Computed values

HISS run on intermetallic MnCuZn₆ [P4/mmm, no. 123] finished: volume = 14.3 Å³/atom
PET-OMat-S (machine-learned potential) run on intermetallic BaLaCa₂Pt [P4/mmm, no. 123] finished: volume = 39.2 Å³/atom
HSE06 hybrid DFT run on Sc₂NO [R-3m, no. 166] finished: volume = 11.1 Å³/atom
r2SCAN+SOC run on nickel tin fluoride NiSnF₆ [R-3, no. 148], -3% uniaxial strain parallel to [0001] finished: net moment = 0.25 μB/atom
r2SCAN meta-GGA run on cesium lithium scandium chloride Cs₂LiScCl₆ [Fm-3m, no. 225], P = 1 GPa finished: volume = 26.2 Å³/atom; vs experiment: Cs2LiScCl6 (R-3m) at ambient pressure: volume = 27.66 Å³/atom (diffraction)
vdW-DF3-opt1 run on CdCo2P2 [I4/mmm] finished: density of states within about 0.2 eV of the Fermi level = 0.634 states/eV per atom
MS2 run on Zr2TiAu [P4/mmm], +0.8% biaxial strain in the (100) plane finished: density of states within about 0.2 eV of the Fermi level = 0.884 states/eV per atom
RPA@r2SCAN run on dhcp Pd finished: energy relative to the fcc structure = 22.98 meV/atom